Simulation summary

Calculations on Pb3SeO4I2 (space group Amm2, #38) with r2SCAN+rVV10 (remark: doubtful) yield a m_h* (harmonic average over directions) of 0.810 m0.

With r2SCAN, we obtain for ScZn3InO6 (space group R3m, #160) a m_h* (harmonic average over directions) of 1.133 m0.

With r2SCAN, we obtain for Cs2SrSnCl6 (space group Fm-3m, #225) an enthalpy of formation of -2.10 eV atom⁻¹.

With r2SCAN+SOC, we obtain for Rb2SrIn (space group P4/mmm, #123) (at the lattice parameters of Ba2SrIn) a calculated band gap of 0.00 eV.

With r2SCAN, we obtain for ZrVP (space group P-62m) (remark: doubtful) a mean atomic volume of 15.5 Å3/atom. Experimentally, ZrVP (Pnma) has a volume of 15.39 Å³/atom (diffraction).

Calculations on Be4ZrTi (space group Immm, #71) (+0.5% equibiaxial strain in (001)) with HISS yield a calculated band gap of 0.00 eV.

With r2SCAN, we obtain for CaIn2TiO6 (space group R3, #146) (under 6 GPa pressure) a low-frequency dielectric constant of 15.4.

Calculations on Zr2Sn3S4Se6 (space group P3m1, #156) with r2SCAN+D3(BJ) yield an enthalpy of formation of -0.98 eV atom⁻¹.

Calculations on Cd5NiO6 (space group C2/m) with r2SCAN yield a softest optical mode frequency at q = 0 (negative if unstable) of 96.92 cm^-1.

With HSE06, we obtain for K3AuO2 (space group Ibam, #72) (at the lattice parameters of K3AgO2) (remark: without LO-TO splitting) a highest Γ-point phonon frequency of 494 cm^-1.

Calculations on In3GaSbAs3 (space group Amm2, #38) with HSE06 yield a calculated band gap of 0.33 eV.

With HSE06, we obtain for CsKAsF6 (space group P3m1) an enthalpy of formation of -2.43 eV atom⁻¹.

Calculations on bismuth niobate (space group Cmc2_1, #36) with PET-OMAD-S (machine-learned potential) yield a mean atomic volume of 13.8 Å3/atom. In the lab, BiNbO4 (P-1) shows a volume of 13.55 Å³/atom (diffraction).

Calculations on Cs2RbRhCl6 (space group Fm-3m, #225) with PBEsol+DMFT yield a largest long-lived d-shell local moment in the paramagnetic state of 0.016 μB and a largest instantaneous d-electron local moment of 1.082 μB.

Calculations on CaTl2I4 (space group C2/m, #12) with LDA yield a m_h* (harmonic average over directions) of 0.484 m0.

With r2SCAN, we obtain for NiAg5 (space group Cmmm, #65) (+1.5% equibiaxial strain in (001)) a unit-cell parameter a of 4.115 Å, a length of lattice vector b of 12.12 Å, a cell parameter along the c axis of 3.900 Å, a D_calc of 10.22 g/cm^3, an avg. NN distance r_NN of 2.763 Å and a smallest first-neighbour distance of silver of 2.746 Å.